Computed values

* (010) orthorhombic LiSrAs surface (space group Pnma), 11.2 Å thick film: HSE06 mean nearest-neighbour (NN) spacing 2.776 angstrom, height difference between the highest and lowest nuclei in the film 10.93 angstrom, minimum atomic pair distance r_min 2.582 angstrom
* double perovskite Ba₂ScTaO₆ (space group Fm-3m): GW (G0W0@PBE) calculated VBM–CBM gap 4.8 eV; vs experimental value: band gap = 4.66 eV (powder, diffuse reflectance)
* tetragonal CuAl₇ (space group P4/mmm), v_Al⁰ defect (site 1 of 4), 32-atom supercell: r2SCAN average outward relaxation of the first-neighbor shell around the defect -0.044 angstrom, maximum atomic displacement in the host lattice 0.195 angstrom
* hexagonal CaLaNi₄Ge₂ (space group P-6m2): r2SCAN heat of formation -0.5 eV atom⁻¹
* Ba4Au3 (space group R-3m): r2SCAN average volume per atom 36 Å3/atom
* Sc2TiAs3 (space group I4/mmm): r²SCAN+rVV10 electronic DOS in a window of about ±0.2 eV centered on the Fermi energy 0.420 states/eV per atom
* Ga4Al4Te3Se5 (space group P3m1): r²SCAN+D3(BJ) cell length a 3.874 angstrom, unit-cell parameter c 33.17 angstrom
* monoclinic Pd₃Rh₄PtAg₄ (space group Cm): r2SCAN Pt–neighbour distance averaged over the 12 closest atoms 2.769 angstrom, Pd–neighbour distance averaged over the 12 closest atoms 2.768 angstrom
* tetragonal La₂Pt₄Al₃Sn (space group P-4m2): r2SCAN electronic DOS in a window of about ±0.4 eV centered on the Fermi energy 0.533 states/eV per atom
* β-silver gallium oxide, Ge_Ga defect, 1 in every 8 substituted: HSE06 calculated largest energy gap near the Fermi level 1.547 eV, calculated highest occupied to lowest unoccupied eigenvalue gap 0.000 eV; vs experimental value: undoped AgGaO2 (β, Pna21): band gap = 2.1 eV
* (101) tetragonal nickel monosilicide surface (space group P4/mmm), 10.1 Å thick film: PBEsol surface formation energy 0.8 J/m^2
* rhombohedral Zr₃NbC₂N₂ (space group R-3m): r²SCAN+SOC (remark: doubtful: it includes the strain energy of another functional's geometry) heat of formation -1.4 eV atom⁻¹
* tetragonal cadmium silicon arsenide (space group P-4m2), Al_Si defect, 1 in every 8 substituted: r2SCAN electronic DOS in a window of about ±0.4 eV centered on the Fermi energy 0.247 states/eV per atom
* tetragonal Mo₂CoNi₄Cu (space group P4/mmm): r2SCAN magnetic moment per atom 0.5 μ_B/atom
* tetragonal AgBSe₂ (space group I-42d): r²SCAN+D3(BJ)-ATM heat of formation -0.1 eV atom⁻¹
* Ti3MoAl2 (space group P-3m1), neutral Ti-on-Mo antisite, 54-atom cell, from the pure elements: r2SCAN energy of formation 0.9 eV